Task: estimate the PET-OMAD-S (machine-learned potential) result for Ir2GaSn (P-6m2).
Answer: min. optical phonon freq. at Γ (imag. as negative) 114.3 1/cm

Q: What does DFT (r2SCAN) give for HfNb7N8 (Cmmm)?
A: The lattice constant a is 6.249 angstrom, the lattice parameter b is 17.83 angstrom, the c-axis lattice parameter is 3.119 angstrom, the density is 8.994 g/cm3 and the average nearest-neighbour interatomic distance is 2.181 angstrom.

Q: What does PBEsol+D3 give for 4H-SiC (P63mc) (+1.5% biaxial strain in the (0001) plane)?
A: The volume per atom is 11 A^3/atom.
Experiment gives unstrained SiC (R3m) a volume of 10.36 Å³/atom (diffraction).

Q: What does PET-OMAD-S (machine-learned potential) give for Ta3WSe8 (Cmmm) (remark: without LO-TO splitting)?
A: The ω_max(Γ) is 293 1/cm.

Task: estimate the DFT-PBEsol result for Si8C7Ge (Pm) (-1.5% uniaxial strain along [010]).
Answer: near-Fermi-level density of states (DOS, window half-width ≈ 0.4 eV) 0.093 states/eV per atom, strain-induced change in total energy 2.917 meV atom⁻¹ and σ_uniaxial (tensile > 0) -5.108 GPa

Task: estimate the HSE06@PBE result for KNaH2S2 (Pm) (-0.5% biaxial strain in the (001) plane).
Answer: theoretical minimum vertical band gap 3.896 eV

Task: estimate the DFT-PBE result for the hafnium aluminum carbide Hf5Al2C3 (R-3m) (+0.5% biaxial strain in the (0001) plane).
Answer: near-Fermi-level density of states (DOS, window half-width ≈ 0.2 eV) 0.268 states/eV per atom, strain-induced change in total energy 0.743 meV atom⁻¹ and mean biaxial stress (tension positive) 1.742 GPa

Q: What does PET-OMat-S (machine-learned potential) give for L12 PtFe3?
A: The min. optical phonon freq. at Γ (imag. as negative) is 132.1 1/cm.